Crystal; Space group; Case; Functional; Remark; Result; experiment
AgAl3; Pmmn; (010) surface, 8.0 Å film; HSE; -; calculated energy gap 0.00 eV; -
HfZrSe3Te; Pm; neutral Se-on-Te antisite (next to 1 Hf and 2 Zr), 24-atom cell; N12-SX; -; "calculated largest Eg near the Fermi energy 0.354 eV; calculated occupied-unoccupied gap 0.354 eV"; -
AlB2P2As; C2; (100) surface, 15.4 Å film; HSE12s+SOC; -; calculated energy gap 1.12 eV; -
InAlS3; Cmc21; isolated sheet, 1 layer thick; r2SCAN+D3(BJ); -; cleaving energy 0.29 J/m^2; -
Ag4TeO4S; P213; Mn substituting for Ag (6-fold site), 1 in 16; MS1; doubtful: it includes the strain energy of another functional's geometry; substitution energy -0.75 eV; -
Ti5Si4; P41212; -; HSE; -; formation energy -0.86 eV per atom; formation enthalpy -683 kJ/mol (mass spectrometry)
L12 YPd3; Pm-3m; (111) surface, 9.4 Å film; MEAM (force field); -; surface energy γ 2.35 J/m^2; -
(100)-oriented ordered Sr0.5Ca0.5Te2 surface; P4/nbm; film thickness 6.8 Å; LDA; -; ionization potential 5.40 eV; -